First-principles data

We ran PBE on Co₂PBr [P-6m2] (-0.5% biaxial strain in the (0001) plane) and found that its volume is 14.4 Å³ per atom.

We ran SevenNet-0 (machine-learned potential) on hcp tin (at 1.5 GPa) and found that its volume is 27.1 Å³ per atom. In experiments on Sn (I41/amd) at ambient pressure, the volume is 27.06 Å³/atom (298 K, diffraction).

We ran PBEsol on sodium metathioborate [P2₁/c] (+2.25% biaxial strain in the (001) plane) and found that its volume is 25.3 Å³ per atom. Experimentally, unstrained NaBS2 (R-3c) has a volume of 20.65 Å³/atom (diffraction).

When Al₂TaNbO₈ [Cm] (+1% uniaxial strain along [100]) is calculated with PBEsol, the volume is 11.9 Å³ per atom.

When InGa2AlP4 [Pm] is calculated with PET-OMat-S (machine-learned potential), the volume is 22.2 Å³ per atom.

We ran PBE on Ag₂MgPb [P6₃/mmc] and found that its volume is 23.3 Å³ per atom.

When hexagonal cadmium telluride [P6₃mc] is calculated with Stillinger-Weber (force field), the volume is 34.0 Å³ per atom. In the lab, CdTe (F-43m) shows a volume of 34.01 Å³/atom (diffraction).

When molybdenum sulfide selenide [P-3m1] is calculated with GFN1-xTB (tight binding) (remark: doubtful: it relaxed to a cell whose proportions differ from the given one's by over 8%), the volume is 19.1 Å³ per atom.

We ran LDA on B₂NSb [P-6m2] and found that its volume is 14.5 Å³ per atom.

When WTeO₆ [P4/mmm] (at 5 GPa) is calculated with PBEsol, the volume is 13.3 Å³ per atom.

We ran rVV10 on rocksalt niobium nitride and found that its volume is 11.1 Å³ per atom. When it is measured, the volume is 10.57 Å³/atom (diffraction).

When CaZnBr₄ [P2/m] is calculated with rev-vdW-DF2, the volume is 28.7 Å³ per atom.